Computed values

Within MS1, ordered CuGa0.25Al0.75 (P4/mmm, no. 123) is found to have a formation enthalpy of -0.18 eV atom⁻¹.
TiPt5 (Cmmm) was studied in rev-vdW-DF2 (remark: doubtful: it includes the strain energy of another functional's geometry), where its formation enthalpy equals -0.62 eV atom⁻¹.
Within r²SCAN, ordered Hf0.5Zr0.5Ge (R-3m, no. 166) is found to have a formation enthalpy of -0.77 eV atom⁻¹.
Within r²SCAN, Cs2Mg2Au2SeS3 (Cm) is found to have a formation enthalpy of -1.22 eV atom⁻¹.
Within HSE, AlNi2Zr2Sb (I-42d, no. 122) is found to have a formation enthalpy of -0.81 eV atom⁻¹.
Within HSE06+D3(BJ), InTl3H4S4 (P1, no. 1) is found to have a formation enthalpy of -0.22 eV atom⁻¹.
Within PET-OMAD-S (machine-learned potential), Zn2BeMgTe4 (R3m, no. 160) is found to have a formation enthalpy of -0.46 eV atom⁻¹.
CoSi2 (I4/mcm, no. 140) was studied in HSE, where its formation enthalpy equals -0.17 eV atom⁻¹. Measurements on CoSi2 (Fm-3m) find a formation enthalpy of -102.9 kJ/mol, or -0.3555 eV/atom.
Within r2SCAN+SOC, Hg2Au4YLa5 (I4mm, no. 107) is found to have a formation enthalpy of -0.80 eV atom⁻¹.
Within WC, PdAuSrSi2 (I-4m2, no. 119) is found to have a formation enthalpy of -0.66 eV atom⁻¹.
Within vdW-DF3-opt2, Mo2Nb2TiN5 (P3m1, no. 156) (remark: doubtful: it includes the strain energy of another functional's geometry) is found to have a formation enthalpy of -1.13 eV atom⁻¹.
Within BEEF-vdW, Ba3Sr3Zn2 (Immm) is found to have a formation enthalpy of -0.12 eV atom⁻¹.
Within RPA@r2SCAN, CsBr3 (R-3m, no. 166) is found to have a formation enthalpy of -1.19 eV atom⁻¹. Experimentally, CsBr3 (Pnma) has a formation enthalpy of -432.6 kJ/mol (298.15 K, National Bureau of Standards evaluation of measurements).
Sn2Ru2LaCa (P4mm, no. 99) was studied in optB88-vdW (remark: doubtful: it includes the strain energy of another functional's geometry), where its formation enthalpy equals -0.46 eV atom⁻¹.
Cr4La4SeS (C2/m, no. 12) was studied in r2SCAN+rVV10 (remark: not the ground state; doubtful), where its formation enthalpy equals -0.39 eV atom⁻¹.
TiAg2STe2 (Cmc21, no. 36) was studied in r²SCAN (remark: doubtful: a reported test of magnetic order or of stability may not show what is said of it), where its formation enthalpy equals -0.56 eV atom⁻¹.